Simulation summary

HSE06+D3(BJ) run on Au2Ag2Br3Cl5 (No. 1) finished: formation energy per atom = -0.44 eV per atom
MS-B86bl run on In2Al3As3P2 (R3m), at 3 GPa finished: mean atomic volume = 23.5 Å³/atom
HISS run on SnLaO (No. 129) (remark: doubtful) finished: density of states within about 0.4 eV of the Fermi energy = 0.237 states/eV per atom
DFT (LDA) run on NbPt4 (I4/m) finished: mean atomic volume = 15.1 Å³/atom
DFT-PBEsol run on YZrC2 (P4/mmm), on the lattice of YZrN2 finished: phonon-limited basal-plane resistivity at 300 K = 7.228 μΩ·cm, ρ_c (phonon-limited, 300 K) = 7.913 μΩ·cm, λ_ep = 0.347, electron mean free path λ (300 K) = 14.23 nm
DFT-PBEsol run on rock-salt GaN (Fm-3m) finished: mean atomic volume = 9.4 Å³/atom; vs expt.: GaN (P63mc): volume = 11.52 Å³/atom (diffraction)
DFT-r2SCAN run on Al3GaN4 (No. 215), (001) in-plane biaxial strain of +0.75% finished: lowest ω_opt(Γ) (< 0 if imaginary) = 242.3 cm⁻¹, average lattice thermal conductivity at 300 K = 122.5 W/(m·K), phonon thermal conductivity perpendicular to the c-axis at 300 K = 122.6 W/(m·K), c-axis lattice thermal conductivity at 300 K = 122.1 W/(m·K), mean phonon thermal conductivity κ_ph at 300 K, excluding phonon-isotope scattering = 128.3 W/(m·K)
PET-OMat-S (machine-learned potential) run on Ti3Ru3Ir2RhAl3 (Imm2) finished: maximum phonon frequency at Γ (simulation cell) = 349.3 cm⁻¹, enthalpy of mixing ΔH_mix from the F-43m end members TiRuRhAl and TiRuIrAl = 0.265 meV/atom